Hg5SSe2Te2 (R3m), (11-20) surface, 8.8 Å film | r2SCAN meta-GGA | electron affinity 4.5 eV
trigonal SrCeO₃ (P3m1, No. 156), (11-20)-oriented surface, 7.7 Å thick layer | DFT (PBE) | electron affinity 2.4 eV
BaPI (Cc), (010) surface, 12.7 Å film | revPBE+D3(BJ) (remark: doubtful: the cells may differ in a second way, such as a distortion that only some of them made, so their differences needn't come from the stated change) | electron affinity 3.8 eV
Cd₂HgCl₆, free-standing 2D crystal | DFT (PBEsol) | electron affinity 4.9 eV
orthorhombic GeSi₅ (Imm2, No. 44), (100)-oriented surface, 7.7 Å layer with hydrogen surface passivation | DFT (PBE) | electron affinity 3.5 eV
bulk Janus 3R-MoSSe, free-standing 2D crystal, 1 monolayer | r2SCAN meta-GGA (remark: doubtful) | electron affinity 3.7 eV
hexagonal BiTeCl (P6₃mc, No. 186), free-standing 2D crystal, 3-layer | HSE06@PBE (remark: doubtful) | electron affinity 6.2 eV
monoclinic Sb₂SSeTe (P2₁/m, No. 11), free-standing 2D crystal, 1 monolayer | HSE06 hybrid DFT | electron affinity 4.3 eV
Zn5S3Se2 (R3m), (11-20) surface, 5.7 Å film | DFT (PBE) | electron affinity 3.4 eV
monoclinic CdHg₂ZnS₄ (Cm, No. 8), (010)-oriented surface, 8.2 Å thick layer | DFT (PBE) | electron affinity 4.6 eV
GaAl4P5 (I-4), (100) surface, 4.3 Å film | HSE06@PBE | electron affinity 4.9 eV
zinc-blende GaP (F-43m), (110) surface, 7.8 Å film | DFT (PBE) | electron affinity 4.1 eV [experiment: electron affinity = 3.74 eV ((110) face, photoemission ionisation energy less the band gap)]
MoSTe (P-3m1), sheet, 4 layers | vdW-DF-cx | electron affinity 5.0 eV
rhombohedral ScGaN₂ (R-3m, No. 166), (10-10)-oriented surface, 5.4 Å thick layer | optB88-vdW | electron affinity 2.9 eV
Si3CSn2 (Imm2), (100) surface, 11.2 Å film | AM05 | electron affinity 4.4 eV
orthorhombic MgSiN₂ (Pna2₁, No. 33), (010)-oriented surface, 12.9 Å thick layer | HSE06@PBE | electron affinity 2.1 eV
orthorhombic perovskite SrZrO₃ (Pnma, No. 62), (100)-oriented surface, 5.8 Å thick layer | DFT (PBEsol) | electron affinity 1.7 eV
rock-salt PbTe (Fm-3m, No. 225), (001)-oriented surface, 9.7 Å thick layer | TPSS | electron affinity 3.6 eV [experiment: PbTe (Fm-3m): electron affinity = 4.6 eV (photoemission)]
trigonal CdSiCTe (P3m1, No. 156), (11-20)-oriented surface, 7.7 Å thick layer | DFT (PBE) | electron affinity 4.1 eV
HfVO₄, film with its surfaces parallel to the (110) planes, ~7 Å thick ({100} of the parent tetragonal lattice) | DFT (PBE) | electron affinity 4.7 eV
chalcopyrite ZnSiP₂, (110)-oriented surface, 9.5 Å thick layer | DFT (PBE) | electron affinity 4.6 eV
alpha-SnSe (Pnma), sheet, 2 layers | optB88-vdW | electron affinity 3.7 eV [experiment: SnSe (orthorhombic (GeS-type, Pnma)): electron affinity = 4.03 eV ((100) face, photoemission plus optical absorption)]
rhombohedral Na₂HCl (R-3m, No. 166), (11-20)-oriented surface, 7.4 Å thick layer | DFT (PBE) | electron affinity 1.5 eV
monoclinic BiInSe₃ (C2/m, No. 12), free-standing 2D crystal, 2-layer | optB88-vdW | electron affinity 5.4 eV